Simulation summary

Ag2AuSn [Pmm2] by LAK → DOS within ~0.2 eV of E_F 0.246 states/eV per atom
FeMn5As4 [Cmc21, #36] by DFT (PBE) → max. atomic spin moment m_s 3.120 μ_B
TiHfSrBaO6 [Pmmm, #47], -3% uniaxial deformation along [001] by MACE-MPA-0+D3(BJ) (machine-learned potential) → volume per atom 13.2 Å3/atom
TiZr2HfO8 [Pm, #6], under biaxial strain of -0.75% in the (100) plane by PET-OMat-S+D3(BJ) (machine-learned potential) → strain energy E_s 1.424 meV atom⁻¹, average in-plane normal stress (+ tensile, − compressive) -2.712 GPa
hexagonal La2O2S [P-3m1] by GW (G0W0 from PBE) → calculated E_g^dir 4.981 eV
Cu3CSe [Pmmm], +1% uniaxial strain along [100] by PBE+D3(BJ) → DOS within ~0.2 eV of E_F 0.766 states/eV per atom
Zn2Cd2S3Se [P3m1, #156] by rev-vdW-DF2 → volume per atom 23.8 Å3/atom
Ge8Si7C [Cm, #8] by DFT-LDA → volume per atom 19.4 Å3/atom
Ga3InO6 [Cm, #8], under biaxial strain of +2% in the (010) plane by DFT-LDA → hole effective mass (harmonic mean over directions) 3.622 m₀
ilmenite-type magnesium metastannate [R-3, #148] by HSEsol → calculated bandgap energy 4.07 eV [experiment: MgSnO3 (phase not stated): optical gap 3.38 eV (film, direct allowed, spray-deposited from 1:1 Mg:Sn solution, annealed at 500 C, Tauc plot)]
manganese phosphorus trisulfide (MnPS3) [C2/m, #12] by HSE03 → calculated bandgap energy 2.45 eV [experiment: band gap 3.0 eV]
Cd3SSeTe [I4mm, #107] by DFT (PBEsol) → DOS within ~0.2 eV of E_F 0.162 states/eV per atom
orthorhombic-II hafnia, at 4.5 GPa by PBE0@PBE → calculated bandgap energy 5.83 eV [experiment: HfO2 (monoclinic, P21/c) at ambient pressure: band gap 6.0 eV (approximate)]
Y3AlO6 [R3], -3.6% uniaxial strain along [11-20] by DFT (PBEsol) → volume per atom 12.4 Å3/atom
ScCuTe2 [P3m1] by DFT (PBE) → unit-cell edge length a 4.235 Å, c 6.793 Å, calculated density 5.723 g cm⁻³, average distance from each atom to its closest neighbor 2.670 Å, shortest Sc–neighbor distance in the first coordination shell 2.913 Å, maximum distance from Sc to its first-shell neighbors 3.021 Å
Hf2ZrTiN4 [Pmm2] by DFT (PBE) → unit-cell edge length a 3.185 Å, lattice parameter b 4.493 Å, c 6.354 Å, calculated density 10.09 g cm⁻³, average distance from each atom to its closest neighbor 2.226 Å, shortest N–neighbor distance in the first coordination shell 2.189 Å
WRu2Co [P4/mmm] by DFT (r2SCAN) → elastic stiffness coefficient c13 253.7 GPa, elastic stiffness coefficient c33 454.7 GPa, elastic stiffness coefficient c44 225.3 GPa, Voigt-Reuss-Hill Poisson ratio ν_VRH 0.272, polycrystalline P-wave velocity 6.229 km/s, v_t (polycrystal) 3.486 km/s
titania (TiO2) [P6422, #181] by DFT (PBEsol) → calculated density 2.240 g cm⁻³, average distance from each atom to its closest neighbor 1.810 Å, unit-cell edge length a 5.715 Å, c 6.279 Å, ⟨d_NN⟩ (Ti site, 4-fold coordination) 1.810 Å [experiment: TiO2 (phase not stated): density 4.2 g/cm³ (300 K)]
Fe3Zr2Ge [P63/mmc, #194], +3% uniaxial deformation along [0001] by LAK → net spin moment 0.78 μB per atom
In4P3As [I-42m, #121] by DFT-LDA → calculated E_g^dir 0.363 eV
Mg3SeTe2 [Imm2, #44], under biaxial strain of +2.25% in the (010) plane by HSE06@PBE → calculated bandgap energy 2.86 eV
Hg2BaSi2Te7 [Pc, #7] by PW91 (remark: doubtful: it includes the strain energy of another functional's geometry) → ΔE_f -0.35 eV per atom
M'-LuTaO4 [P2/c] by DFT (PBEsol) → ⟨d_NN⟩ (Lu site, 8-fold coordination) 2.299 Å
L12 Fe3Pt [Pm-3m, #221] by DFT (PBEsol) → K_0 192 GPa